Computed values

ordered Ge0.125Si0.875 (I-42m, No. 121) was studied in PET-MAD-S 1.6 (machine-learned potential), where its atomic volume equals 20.5 Å³/atom.
TaMo4W (Amm2, No. 38) was studied in GGA-PBEsol, where its atomic volume equals 15.7 Å³/atom.
Within GGA-PBEsol, Cd4MgSeTe4 (I-4m2, No. 119) (remark: doubtful) is found to have a static relative permittivity of 10.9.
Within HSEsol, Mn2AlB2 MAB phase (Cmmm) (+3% biaxial strain in the (001) plane) (remark: doubtful: the run may have ended in a false, metastable or unconverged electronic or spin state) is found to have a mean density of states in a window of roughly ±0.2 eV centred on E_F of 0.240 states/eV per atom, a DOS spin polarization near E_F of -19.14 % and a maximum atom-resolved spin moment of 0.951 μB. Measurements on unstrained Mn2AlB2 (Cmmm) find an ordered moment of 0.71 μB (for Mn, 1.6 K, neutron powder diffraction).
Within r²SCAN, Hf2WSn3 (R-3m) is found to have an E_form of 0.25 eV atom⁻¹.
PtSe2Br6 (P-1, No. 2) was studied in vdW-DF3-opt2, where its atomic volume equals 30.4 Å³/atom.
Within PET-OMAD-S (machine-learned potential), NbCu3 (P4/mmm, No. 123) is found to have a c44 of 99.65 GPa, a Hill-averaged Poisson ratio of 0.342, a longitudinal sound speed in the polycrystalline material of 4.939 km/s, a transverse wave speed c_T in a polycrystalline solid of 2.422 km/s and an elastic Debye temperature θ_D of 344.7 K.
Ca2ZnF6 (P-3m1, No. 164) was studied in PET-MAD-S 1.6 (machine-learned potential), where its c44 equals 46.93 GPa, its Hill-averaged Poisson ratio equals 0.334, its longitudinal sound speed in the polycrystalline material equals 6.033 km/s, its transverse wave speed c_T in a polycrystalline solid equals 3.015 km/s and its elastic Debye temperature θ_D equals 444.8 K.